crystal & symmetry & functional & result & lab value \\
\hline
WFeC & Pnma, No. 62 & DFT-r2SCAN & modulus of rigidity (G) 135.9 GPa; Young's modulus E 353 GPa & - \\
LaRu2Zn3 & P6/mmm, No. 191 & a learned potential, which relaxed it where DFT didn't & MLFF-relaxed volume 17.37 A^3/atom; formation energy ΔE_f predicted by a machine-learned interatomic potential (MLIP) for its own relaxed structure -0.148 eV per atom; energy relative to competing phases after MLIP-only relaxation 98 meV/atom & - \\
Ag5Zn2Fe3O10 & C2, No. 5 & DFT-r2SCAN & formation enthalpy -1.03 eV per atom & - \\
SrSi2O2N2 & Cmc21, No. 36 & DFT-r2SCAN & formation enthalpy -2.27 eV per atom & - \\
tetragonal spinel copper(II) chromite & - & DFT-r2SCAN & formation enthalpy -1.95 eV per atom & formation enthalpy = -1293 kJ/mol, or -1.9151 eV/atom (298 K) \\
B3AsO6 & Pnn2, No. 34 & DFT-r2SCAN & D_calc 2.91 g/cc; E_hull (compound itself excluded from the hull) 122 meV/atom; cohesive energy 5.95 eV per atom & - \\
Co5Fe4Ge3O16 & P-4m2, No. 115 & DFT-r2SCAN & theoretical band gap 0.00 eV & - \\
Na2C2O5 & C2 & DFT-HSE06 & formation enthalpy -1.65 eV per atom & - \\
zircon-type thorium germanate & - & DD-r2SCANH with spin-orbit coupling & energy by which the lowest direct gap exceeds the band gap with the DD-r2SCANH functional 0.04 eV & - \\
GdAg6In & Fm-3m & DFT-r2SCAN & average volume per atom 19.4 A^3/atom & - \\
silver indium telluride (AgInTe2) & P-4m2, No. 115 & r2SCAN+rVV10 & modulus of rigidity (G) 13 GPa; Young's modulus E 37 GPa & - \\
chalcopyrite cadmium silicon arsenide & - & DFT-HSE06 & theoretical band gap 1.43 eV & band gap = 1.55 eV \\